Computed values

Within PET-MAD-S 1.6+D3(BJ) (machine-learned potential), orthorhombic In5P2As3 (Imm2) (remark: without LO-TO splitting) is found to have a top optical phonon of 326 cm⁻¹. Within PBE+D3(BJ), trigonal TiMoS2Se2 (P3m1) is found to have a volume of 19.0 Å³ per atom. Within EAM (force field), orthorhombic TiW2 (Cmmm) (biaxially strained by +1.5% in the (001) plane) is found to have an energy relative to the unstrained cell of 9.569 meV/atom and a mean in-plane stress, positive in tension of 6.072 GPa. Within DFT-PBEsol, a two-dimensional structure of SnSSe (+2.4% in-plane biaxial strain) is found to have an energy relative to the unstrained cell of 11.45 meV/atom and a mean in-plane stress, positive in tension of 1.841 N/m. orthorhombic La2PtAlSn2 (Imm2) (biaxially strained by +1.6% in the (001) plane) was studied in rev-vdW-DF2, where its density of states within about 0.2 eV of the Fermi level equals 0.686 states/eV per atom, its energy relative to the unstrained cell equals 4.475 meV/atom and its mean in-plane stress, positive in tension equals 1.621 GPa. Within hybrid DFT (HSE06), H4MnO2BrCl (Cm) (+1.5% uniaxial strain along [010], other dimensions held) is found to have a calculated band gap of 4.60 eV. A two-dimensional structure of indium monoselenide (uniaxial strain of -1.2% in the sheet plane, transverse to the shortest primitive vector) was studied in DFT-PBEsol, where its electron affinity equals 4.47 eV. Ni2AgSn (F-43m) was studied in DFT-PBEsol, where its density of states within about 0.2 eV of the Fermi level equals 0.636 states/eV per atom and its mean Fermi velocity equals 5.599 10⁵ m/s. Within DFT-PBEsol, monoclinic InGa5N6 (Cm) (biaxially strained by -0.5% in the (001) plane) is found to have a hole mass (harmonic mean over directions) of 0.399 m_e, an energy relative to the unstrained cell of 0.652 meV/atom and a mean in-plane stress, positive in tension of -1.671 GPa. Within DFT (r2SCAN), trigonal B3AlN2P2 (P3m1) (remark: doubtful) is found to have a mean electron mass of 0.29 electron masses. Within PBE+U, trigonal MgZnO2 (P3m1) is found to have an energy relative to the Pmn21 structure of 0.24 meV/atom. Within DFT-PBEsol, trigonal CrZr4NbN6 (P-3m1) is found to have a density of 7.530 g/cm³, a mean distance to the nearest neighbour of 2.201 Å, a lattice constant a of 3.164 Å, a lattice constant c of 15.11 Å and a mean distance from the Zr site to its 6 nearest neighbours of 2.252 Å. Within DFT-PBE, a two-dimensional structure of Ga2Sb2S3Te3 (remark: doubtful) is found to have an ionization potential of 4.85 eV. trigonal HfMoN2 (P-3m1) was studied in PET-OMAD-S (machine-learned potential), where its lowest optical phonon at the zone centre (negative if imaginary) equals 133.7 cm⁻¹. Within EAM (force field), monoclinic CoNi2Cu (P2/m) (biaxially strained by -3.6% in the (010) plane) is found to have a volume of 10.7 Å³ per atom. monoclinic scandium tantalate (C2/c) was studied in HSE06+D3(BJ), where its calculated smallest direct gap equals 5.526 eV. tetragonal Li6SnWS8 (P-42m) was studied in DFT-PBE, where its volume equals 28.1 Å³ per atom. h-boron nitride (P63/mmc) (biaxially strained by -4.5% in the (0001) plane) was studied in DFT (LDA), where its energy relative to the unstrained cell equals 138.2 meV/atom and its mean in-plane stress, positive in tension equals -62.65 GPa. Within DFT (LDA), orthorhombic vanadium(III) oxychloride (Pmmn) (biaxially strained by -2.4% in the (001) plane) is found to have a net moment of 0.67 μB per atom. hexagonal LiGaGe (P63mc) was studied in AM05 (remark: doubtful), where its density of states within about 0.2 eV of the Fermi level equals 0.074 states/eV per atom. Within DFT (r2SCAN), bcc silver is found to have a volume of 17.4 Å³ per atom. When Ag (Fm-3m) is measured, the volume is 17.05 Å³/atom (293 K, diffraction). Within DFT-PBEsol, trigonal Li18Si3Ge5 (P3m1) is found to have a density of states within about 0.4 eV of the Fermi level of 0.204 states/eV per atom. Within r2SCAN+rVV10, TiSnTe4 (P3m1) is found to have a calculated band gap of 0.00 eV. Within DFT-PBEsol, Ba3ZrRu2O9 (P-3m1) is found to have a net moment of 0.26 μB per atom.